DFT results

[DFT-PBEsol] NbTa2CN2(11-20) surface in P3m1, trigonal, film 4.4 angstroms in thickness: density of states within about 0.2 eV of the Fermi level = 0.884 states/eV per atom
[DFT-HSE06] ordered Cd0.25Mg0.75Te in Pmm2, orthorhombic: calculated band gap = 2.72 eV; vs observed: Cd0.25Mg0.75Te (alloy, F-43m): band gap 2.8 eV (film)